First-principles data

According to HSE06, intermetallic ZrAuAg₂ in I4̄m2 has a theoretical bandgap energy of 0.00 eV.
According to PBEsol+DMFT, Nb₄N₅ (niobium nitride) in I4/m has a maximum PM-phase persistent d-shell moment of 0.066 Bohr magnetons, a max. d-shell μ_inst of 1.552 Bohr magnetons and a mass enhancement m*/m of 1.068.
At the r2SCAN level, Cd₄PbSeTe₄ in R3m shows a hole effective mass mh* harmonically averaged over directions of 0.360 m0.
At the PBEsol level, intermetallic Ta₃NbPt in Cm shows a polycrystalline P-wave velocity of 4.466 km/s, a polycrystalline transverse sound velocity of 2.180 km/s and a θD from elastic constants of 284.0 K.
According to DSH, rock-salt strontium monoselenide has a theoretical minimum direct band gap of 4.363 eV. Experiment gives it a smallest direct gap of 4.47 eV (NaCl type, single crystal, 2 K, direct gap at X point).
According to PBEsol, ordered Cd₀.₂Hg₀.₄Zn₀.₄S in R3m (on the lattice of MgHg2Zn2S5) has a theoretical bandgap energy of 0.49 eV.
According to PET-OMAD-S (machine-learned potential), AgInTe2 in I-42d has an elastic stiffness coefficient c44 of 22.30 GPa, a νH of 0.322, a polycrystalline P-wave velocity of 3.207 km/s, a polycrystalline transverse sound velocity of 1.644 km/s and a θD from elastic constants of 170.7 K. Experimentally, AgInTe2 (I-42d) has a longitudinal speed of sound of 3.125 km/s (polycrystal, 295 K, ultrasonic pulse-echo), a transverse speed of sound of 1.504 km/s (polycrystal, 295 K, ultrasonic pulse-echo) and a Debye temperature of 156 K (chalcopyrite, calorimetric, 0 K value, low-temperature specific heat).
At the HSE06 level, Ba₂CuFO₂ in R3̄m (remark: doubtful) shows a hole effective mass mh* harmonically averaged over directions of 3.568 m0.
At the LDA level, digallium trisulfide in Imm2 (+0.5% biaxial strain in the (001) plane) shows a theoretical bandgap energy of 1.26 eV. When unstrained Ga2S3 (Cc) is measured, the band gap is 2.8 eV.
According to r2SCAN+D3(BJ), NaLiMgTe2 in P3m1 has a mean atomic volume of 27.3 Å³/atom.
At the SevenNet-0 (machine-learned potential) level, strontium hexafluorogermanate in Fm3̄m shows a bulk modulus B of 51 GPa.
According to PET-OMat-S+D3(BJ) (machine-learned potential), LaAuSe2 in Pnnm (-1.5% biaxial strain in the (010) plane) (remark: without LO-TO splitting) has a top zone-centre optical mode of 224 cm⁻¹.